GFN1-xTB (tight binding) predicts that RuCo<sub>2</sub>NiSi<sub>8</sub> (space group R3m) (-3% uniaxial strain along [0001]) has an energy difference ΔE with respect to the unstrained lattice of 4.198 meV/atom and a uniaxial stress (+ tensile, − compressive) of -3.071 GPa. PET-OMAD-S (machine-learned potential) gives Ba4Ta2O9 (space group P63/m) (remark: without LO-TO splitting) a highest phonon wavenumber at q = 0 (without LO–TO splitting) of 778 cm⁻¹. GGA-PBE gives cubic FeLa₂O₆Sn (space group Fm-3m) (at 10 GPa) an a of 7.944 angstrom, a mass density of 7.266 g/cm^3, an average nearest-neighbor distance of 2.142 angstrom and a mean Fe-site bond distance (CN = 6) of 1.971 angstrom. WC gives a two-dimensional (2D) nanosheet of BiVBr<sub>6</sub> a valence band maximum below the vacuum level of 5.81 eV. GGA-PBE predicts that Ba<sub>2</sub>AlSbO<sub>6</sub> (space group P4/mmm) (remark: without LO-TO splitting) has a highest phonon wavenumber at q = 0 (without LO–TO splitting) of 637 cm⁻¹. GGA-PBE gives HfTiB2 (space group R-3m) a mass density of 7.996 g/cm^3, an average nearest-neighbor distance of 2.313 angstrom, an a of 3.330 angstrom, a lattice parameter c of 16.09 angstrom and a mean B-site bond distance (CN = 6) of 2.346 angstrom. GGA-PBE predicts that HfZr<sub>3</sub>Si<sub>4</sub> (space group Pmma) has a near-Fermi-level density of states (DOS, window half-width ≈ 0.4 eV) of 0.489 states/eV per atom. PET-OMat-S (machine-learned potential) gives YBaCuRuO<sub>5</sub> (space group P4mm) (+0.8% biaxial strain in the (001) plane) an energy difference ΔE with respect to the unstrained lattice of 1.945 meV/atom and a mean in-plane stress σ<sub>∥</sub> (positive = tensile) of 2.898 GPa. LAK gives PtNi<sub>3</sub>Ge<sub>4</sub> (space group Cmmm) (remark: doubtful: it includes the strain energy of another functional's geometry) a ΔE<sub>f</sub> of 0.14 eV/atom. GGA-PBE predicts that YIn<sub>2</sub>AlN<sub>4</sub> (space group I4/mmm) has a ΔE<sub>f</sub> of -0.41 eV/atom. PET-MAD-S 1.6 (machine-learned potential) gives alpha-sodium disulfide an average volume per atom of 22.3 Å3/atom. Experimentally, NaS (R-3m) has a volume of 26.23 Å³/atom (diffraction). PBE+D3 predicts that SnGeO<sub>4</sub> (space group Cmmm) (-1.2% uniaxial strain along [010]) has an average volume per atom of 11.1 Å3/atom. GGA-PBEsol gives RuCuAl (space group F-43m) a G<sub>H</sub> of 15.92 GPa, a Young's modulus E in the Hill approximation of 46.24 GPa, a C11 of 179.7 GPa, a C12 of 152.8 GPa, a C44 of 17.83 GPa and a Poisson's ratio from the Hill-averaged bulk and shear moduli of 0.452. r²SCAN predicts that marcasite-type osmium diphosphide (-0.8% uniaxial strain along [010]) has a min. optical phonon freq. at Γ (imag. as negative) of 157.9 cm⁻¹. GGA-PBEsol gives FePtPd6 (space group P4/mmm) (on the lattice of FePtNi6) an average nearest-neighbor distance of 2.476 angstrom and a mean Pd-site bond distance (CN = 12) of 2.511 angstrom. PW91 predicts that Ti3Zn (space group Pm-3m) has a ΔE<sub>f</sub> of -0.11 eV/atom.